Computed values

[rVV10] monoclinic C18H8N4O2 [C2/m], at 1 GPa: calculated smallest direct gap = 1.401 eV
[SCAN] WSiC2 [P63mc], on the lattice of TiSiC2: density of states within about 0.2 eV of the Fermi level = 0.512 states/eV per atom
[HSE] orthorhombic Hf1 N2 V2 [Immm]: calculated band gap = 0.0 eV
[r²SCAN] cubic Ba2 Fe1 Nb1 O6 [Fm-3m] (remark: not the ground state): largest spin moment on one atom = 4.119 μB
[EAM (force field)] CoCu6 [Fmmm] (remark: doubtful: it relaxed to a cell whose proportions differ from the given one's by over 8%): volume = 12 Å³ per atom
[GGA-PBEsol] Eu2Zn7Al [P-4m2], +2% uniaxial strain along [110]: calculated band gap = 0.0 eV
[evGW0@r²SCAN] orthorhombic C4 Hf1 Si3 [Amm2], chemically ordered, Amm2: onset of strong absorption (10 per μm) = 3.246 eV, reflectance at 589 nm = 26.88 %, refractive index at 589 nm = 3.153, extinction coefficient at 589 nm = 0.001, refractive index at 193 nm = 2.757, extinction coefficient at 193 nm = 1.929
[r²SCAN] TiAu4 [I4/m], +0.5% uniaxial strain along [100]: density of states within about 0.2 eV of the Fermi level = 0.647 states/eV per atom
[RPA@r²SCAN] cubic Ag1 Rh1 Sn1 Ti1 [F-43m]: formation energy = -0.4 eV per atom
[SevenNet-l3i5 (machine-learned potential)] Sr2ZrTaO6 [Fm-3m]: lowest optical phonon at the zone centre (negative if imaginary) = -135.9 cm⁻¹
[GGA-PBEsol] AgTaO3 [C2/m], at 6 GPa: volume = 12 Å³ per atom; vs experiment: AgTaO3 (R3c) at ambient pressure: volume = 12.10 Å³/atom (diffraction)
[GGA-PBEsol] monoclinic Ba4 Ge4 Mg1 Sr3 [Pm], under biaxial strain of +1.5% in the (001) plane: energy relative to the unstrained cell = 1.994 meV/atom, mean in-plane stress, positive in tension = 0.669 GPa
[BEEF-vdW] monoclinic Ag1 Co8 Ni1 Pt2 [P2/m], +2% strain along the [010] axis, no transverse cell relaxation: magnetic moment = 1.3 μB per atom
[DD-RSH-CAM] triclinic Cs2 H2 S1 Se1 [P-1], P-1 atomic arrangement with 0% mixed pairs (remark: doubtful: the cells may differ in a second way, such as a distortion that only some of them made, so their differences needn't come from the stated change): calculated band gap = 5.4 eV
[GW (G0W0 from r²SCAN)] monoclinic As2 Ba3 In2 P2 [Cm], under biaxial strain of +0.75% in the (001) plane: calculated smallest direct gap = 1.020 eV
[GGA-PBEsol] tetragonal Al1 Mn2 [I4/mmm]: lowest optical phonon at the zone centre (negative if imaginary) = 313.8 cm⁻¹
[GGA-PBEsol] rhombohedral Al4 Pt2 Ti1 [R-3m], under biaxial strain of +1.5% in the (11-20) plane: density of states within about 0.2 eV of the Fermi level = 0.568 states/eV per atom, spin polarisation near the Fermi level = 53.38 %, largest spin moment on one atom = 0.496 μB, energy relative to the unstrained cell = 5.377 meV/atom, mean in-plane stress, positive in tension = 3.725 GPa
[vdW-DF-cx] orthorhombic In1 Ni1 Pd4 [Cmmm] (remark: doubtful: it includes the strain energy of another functional's geometry): formation energy = -0.2 eV per atom
[GGA-PBEsol] Sn4SSe3 [C2/m]: calculated band gap = 0.0 eV; vs experiment: Sn4SSe3 (alloy, Pnma): band gap = 0.94 eV (300 K)
[LDA] trigonal H6 Li1 Mn1 Rb2 [P-3m1]: volume = 13 Å³ per atom
[MACE-MPA-0 (machine-learned potential)] CrMnAs2 [Pmn21] (remark: without LO-TO splitting): highest zone-center phonon = 251 cm⁻¹
[PBEsol0] monoclinic Cu2 Hf1 Se4 Tl2 [C2/m]: calculated band gap = 1.6 eV
[r²SCAN] tetragonal Al4 Co4 Ir2 Ni1 Pt1 Ti4 [I-42m], uniaxial [001] strain of +2%: volume = 13 Å³ per atom
[r²SCAN+D3(BJ)] trigonal Mo2 S1 Se3 [P3m1], (0001)-plane biaxial strain: +3%, cell clamped out of plane: energy relative to the unstrained cell = 25.02 meV/atom, mean in-plane stress, positive in tension = 6.573 GPa